Simulation summary

r2SCAN meta-GGA run on MnTi4Se8 [F-43m] finished: Mn 3d partial density of states at the Fermi level per eV per Mn atom = 0.024, Ti 3d partial density of states at the Fermi level per eV per Ti atom = 1.32, Se 4p partial density of states at the Fermi level per eV per Se atom = 0.096
r2SCAN+U run on trisodium hexafluorochromate [P2_1/c] finished: hole effective mass at 9 degrees from the direction perpendicular to the ab plane = 21 m0, b-axis hole effective mass = 29 m0, valence-band hole effective mass at an angle of 9° to a = 35 m0
HSE06 hybrid DFT run on Li2ThS3 [C2/m] finished: calculated E_g (direct) = 3.40 eV, bandgap calculated with spin–orbit coupling (SOC) = 3.32 eV, calculated minimum vertical band gap in the presence of SOC = 3.40 eV
HSE06 hybrid DFT run on strontium yttrate [Cmcm] finished: calculated E_g (direct) = 4.76 eV, bandgap calculated with spin–orbit coupling (SOC) = 4.69 eV [measured: SrY2O4 (Pnma): band gap 6.1 eV (vacuum-ultraviolet reflectance)]
r2SCAN meta-GGA run on TlSr2CaCu2O7 [P4/mmm] finished: avg. Bader vol. (Tl) = 18.3 Å³, avg. Bader vol. (Sr) = 15.8 Å³, avg. Bader vol. (Ca) = 10.8 Å³, avg. Bader vol. (Cu) = 9.2 Å³, avg. Bader vol. (O) = 12.9 Å³
r2SCAN meta-GGA run on Au5Zn2Al [Pbam] finished: plasma energy = 7.50 eV, Fermi-surface rms average of v_F = 12.0 ×10⁵ m/s, product of resistivity and mean free path = 10.8 ×10⁻¹⁶ Ω m², lowest plasma frequency ω_p = 7.23 eV, ω_p,max = 7.82 eV, resistivity–mean free path product along the best axis = 10.1 ×10⁻¹⁶ Ω m²
r2SCAN+rVV10 run on PuCI [C2/m] finished: V/N = 24 Å³/atom
r2SCAN+rVV10 run on C10H20O3S2 [P-1] finished: conduction-band effective mass = 5.70 m0